Calculated properties

Crystal  Space group  System  Method  Remark  Result  measured
Mg$_2$CdZnSe$_4$  Cm, no. 8  -  DFT (r2SCAN)  without LO-TO splitting  highest zone-center phonon 306 cm-1  -
Ti$_6$MoW$_3$Al$_2$  I4mm, no. 107  -  r2SCAN+SOC  -  formation energy -0.17 eV/atom  -
Ga2Al4N5P  P3m1  -  DFT (r2SCAN)  without LO-TO splitting  highest zone-center phonon 811 cm-1  -
MgHg3S2Te2  Amm2  -  hybrid DFT (HSE06)  -  calculated band gap 0.53 eV  -
GaAl$_5$N$_4$P$_2$  P3m1, no. 156  -  rMS-RPBEl  -  volume 13.6 Å³/atom  -
Gd$_3$Ag$_2$Al  P4/mmm, no. 123  -  hybrid DFT (HSE06)  -  calculated band gap 0.00 eV  -
CaBe2As2  P-3m1  -  hybrid DFT (HSE06)  -  calculated smallest direct gap 2.165 eV  -
RbCsMgBrCl$_3$  I4mm, no. 107  +3% (001) biaxial strain, out-of-plane dimension fixed  HSE06+BSE  -  binding energy of the lowest direct exciton 0.969 eV; energy of the lowest bright exciton 4.704 eV; refractive index at 589 nm with excitons 1.792  -
Cs2Y2CaMgSe6  Amm2  -  PET-MAD-S 1.6 (machine-learned potential)  -  formation energy -1.89 eV/atom  -
Zn3Ag  Cmmm  -  DFT (PBEsol)  -  volume 14.6 Å³/atom  -
Mo$_2$PtNi  I4/mmm, no. 139  -  HISS+SOC  -  calculated band gap 0.00 eV  -
Mg$_2$Zn$_4$S$_3$Te$_3$  P3m1, no. 156  -  PBEsol+D3  -  electron effective mass 0.14 m_e  -
HfV$_3$B$_8$  P6/mmm, no. 191  -  PET-OMat-S (machine-learned potential)  -  shear modulus (Hill average) 230.1 GPa; Young's modulus (Hill average) 533.2 GPa; elastic constant C11 626.0 GPa; elastic constant C12 100.6 GPa; elastic constant C13 115.1 GPa; elastic constant C33 451.9 GPa  -
Bi$_2$OS$_2$  P4/nmm, no. 129  -3% biaxial strain parallel to (110)  HSE06+D3  -  calculated band gap 1.04 eV  unstrained Bi2OS2 (tetragonal layered, CeOBiS2 type, P4/nmm): band gap = 0.99 eV (powder, diffuse reflectance)
Sr$_3$BPO$_3$  P6$_3$/mmc, no. 194  -  r2SCANh  -  calculated smallest direct gap 3.233 eV  -
Pb$_3$HgTe$_4$  Cmmm, no. 65  -  GFN1-xTB (tight binding)  -  volume 29.5 Å³/atom  -